KAg2FeV2O8 (P-3): calculated and measured properties

Curie-Weiss temperature. Calculations give -5.9 K with r2SCAN+U. Measurements give -20 K (roughly, from the magnetic susceptibility, on a powder).